First-principles data

At the hybrid DFT (HSE06) level, Y2MoO6 [P2_12_12_1] shows a calculated band gap of 3.93 eV. According to r2SCAN+U+rVV10, gallium orthovanadate (GaVO4) [Cmcm] has a calculated band gap of 3.60 eV. At the an optimally tuned hybrid with spin-orbit coupling level, cubic BaSnO3 [Pm-3m] shows a calculated band gap of 3.23 eV. Experimentally, it has a band gap of 3.15 eV (powder, diffuse reflectance). According to DFT (r2SCAN), MoSb2 [C2/m] has a calculated band gap of 0.00 eV.